DFT results

DFT (PBEsol) run on MgZn₃Se₃Te [No. 44] finished: formation energy = -0.70 eV atom⁻¹
r2SCAN+D3(BJ) run on boron iodide [No. 176], at 8 GPa finished: Voigt–Reuss–Hill shear modulus = 24.56 GPa, Young's modulus E in the Hill approximation = 62.82 GPa, second-order elastic constant C11 = 95.57 GPa, second-order elastic constant C12 = 28.89 GPa, second-order elastic constant C13 = 26.67 GPa
AM05 run on BSb [P42/mnm] finished: V/N = 18.9 Å3/atom
DFT (PBEsol) run on La₂Ir₃GaSi₄ [No. 115] finished: calculated band gap = 0.00 eV
DFT (PBEsol) run on Mg₂Ir₂Ga₃ [No. 12], +2.4% biaxial strain in the (001) plane, other dimensions held finished: calculated band gap = 0.00 eV
DFT (PBEsol) run on Al₅PtPd₂ [No. 139], on the lattice of Al5PtNi2 finished: bulk modulus = 227 GPa
DFT (LDA) run on C₁₂H₁₀Cl₂HgN₂O₄ [No. 2], -4.5% biaxial strain in the (001) plane finished: electron band mass = 4.27 m0
DFT (r2SCAN) run on Hf3NbO8 [Cmmm], +1.5% uniaxial strain along [010] finished: unit cell dimension a = 7.132 Å, unit-cell edge length b = 10.21 Å, unit-cell edge length c = 3.545 Å, theoretical density = 9.726 g/cm³, mean NN distance = 2.183 Å, minimum first-shell coordination distance d_min of Nb = 2.176 Å
MACE-MPA-0+D3(BJ) (machine-learned potential) run on Cs2HfBr5I [I4mm], -2% biaxial strain in the (110) plane finished: strain energy = 2.389 meV/atom, average in-plane stress (tensile positive) = -0.511 GPa
DFT (PBEsol) run on AgCu [P4/mmm], +1% uniaxial strain along [100] (remark: doubtful) finished: mean Fermi velocity ⟨vF⟩ = 11.73 10⁵ m/s, longitudinal stress in uniaxial tension (+) or compression (−) = 0.938 GPa
DFT (r2SCAN) run on CoAgCu5 [R3m] finished: V/N = 12.3 Å3/atom
HISS run on Y₃Cu₂In₃ [No. 189] finished: V/N = 23.1 Å3/atom
DFT (r2SCAN) run on silver pyrosilicate [No. 13], +3% uniaxial strain along [010], other dimensions held finished: median optical transition energy = 5.962 eV, strain energy = 2.934 meV/atom, longitudinal stress in uniaxial tension (+) or compression (−) = 2.603 GPa
HSE06+D3(BJ) run on AsOF [No. 4], +1% biaxial strain in the (010) plane, other dimensions held finished: calculated direct gap Eg,dir = 5.671 eV
DFT (PBEsol) run on BaHgZn₂ [No. 160] finished: calculated band gap = 0.00 eV
hybrid DFT (HSE06) run on TiAg [No. 141] (remark: doubtful) finished: formation energy = 0.07 eV atom⁻¹; vs measured: TiAg (P4/nmm): formation enthalpy = -3.199 kJ/mol (powder, direct synthesis calorimetry)